Simulation summary

- rutile-type RuO2: PET-OMAD-S (machine-learned potential) volume 10.3 Å³ per atom [measured: volume 10.45 Å³/atom (diffraction)]
- RuPdSi2 (P4/mmm): r2SCAN+SOC bulk modulus 210 GPa
- rock-salt PbSe, +2.25% biaxial strain in the (001) plane: DFT-PBEsol density 8.026 g/cm³, mean distance to the nearest neighbour 3.040 Å, shortest distance from Pb to its first shell of neighbours 3.040 Å, longest distance from Pb to its first shell of neighbours 3.120 Å, strain normal to the (001) plane -0.377 % [measured: unstrained PbSe (cubic, Fm-3m): density 8.15 g/cm³]
- La4Bi3Sb (Pm-3m): DFT-PBEsol formation energy -1.11 eV per atom
- D022 TaAl3 (I4/mmm): DFT-PBEsol elastic constant C33 291.1 GPa, elastic constant C44 109.8 GPa, highest zone-centre vibration of the computed cell 397.8 cm⁻¹, Poisson's ratio (Hill average) 0.188, longitudinal speed of sound in a polycrystal 6.400 km/s, transverse speed of sound in a polycrystal 3.966 km/s
- rock-salt ZrN: DFT (r2SCAN) electron-phonon coupling constant λ 0.857, electrons' mean free path at 300 K 4.722 nm [measured: electron–phonon coupling constant 0.6266 (by McMillan's formula)]
- Rb2O6IBr (#160): DFT-PBEsol bulk modulus 23 GPa
- Mg2SrN2 (#164): DFT (r2SCAN) (remark: doubtful) mean electron effective mass 0.23 electron masses
- W2Ge3 (I4/mmm): LAK (remark: doubtful: it includes the strain energy of another functional's geometry) formation energy 0.42 eV per atom
- PbSnSr6O2 (#225): DFT-PBEsol volume 26.7 Å³ per atom
- rock-salt MgSe (Fm-3m), +1.5% uniaxial strain along [110]: DFT-PBEsol bulk modulus 63 GPa [measured: MgSe (Fm-3m): bulk modulus 62.8 GPa (powder, energy-dispersive X-ray diffraction under pressure)]
- GaBAsSb (#160), +2.4% biaxial strain in the (0001) plane: MACE-MPA-0 (machine-learned potential) energy relative to the unstrained cell 10.67 meV/atom, mean in-plane stress, positive in tension 3.259 GPa